Calculated properties

Within r2SCANh, AlRe3O12 (R3) (remark: without LO-TO splitting) is found to have a highest phonon wavenumber at q = 0 (without LO–TO splitting) of 1067 cm⁻¹.
Sc2NiAs2 (P6_3mc) (non-spin-polarized) was studied in r²SCAN, where its enthalpy of formation equals -1.28 eV atom⁻¹.
Within r2SCAN+rVV10, Cd4AsP3 (P2_1) is found to have an enthalpy of formation of -0.13 eV atom⁻¹.
SrBrF3 (P-6m2) was studied in PBE0, of the electrons alone, at long wavelengths, where its double refraction equals 0.184 and its refractive index (RI) equals 1.516.
PbW2Re2O12 (Fmmm) was studied in r²SCAN, where its enthalpy of formation equals -1.93 eV atom⁻¹.
GeAs2S (Pmn2_1) was studied in r2SCAN+rVV10, where its V/N equals 22.4 A^3/atom.
Within r2SCAN+rVV10, the (110) surface of AgBiO2 (Pca21) is found to have a surface energy of 0.61 J m⁻².
CsBSe2 (R-3c) was studied in HSE, where its theoretical minimum direct band gap equals 3.39 eV, its density equals 3.46 g/cm³ and its formation energy ΔEcp relative to the most competing phases equals 7 meV/atom.
arsenolite (As4O6) was studied in HSE06+D3, where its enthalpy of formation equals -1.19 eV atom⁻¹. As measured, it has a formation enthalpy of -657.06 kJ/mol for As2O3 (arsenolite, 298 K, electrochemical potential and calorimetry).
BaMgAsH (P4/nmm) was studied in HSE, where its theoretical energy gap equals 2.00 eV.
β-Ga2Se3 was studied in r2SCAN+rVV10, where its V/N equals 24.6 A^3/atom. Experiment gives Ga2Se3 (Cc) a volume of 24.56 Å³/atom (diffraction).
The (10-10) surface of Re6OsIr (P-3m1) was studied in r²SCAN, where its vacuum work function equals 4.85 eV.
Cu3TaTe4 (P-43m) was studied in HSE, where its theoretical minimum direct band gap equals 2.25 eV.
DyFeSi3 (I4mm) was studied in r²SCAN, where its enthalpy of formation equals -0.50 eV atom⁻¹.
Within r²SCAN, the Mg5Ga3(111) surface (I4/mcm) is found to have a vacuum work function of 3.82 eV.
Within r²SCAN, Cs4BaSr3Sb3AsO12 (P3) is found to have a V/N of 22.1 A^3/atom.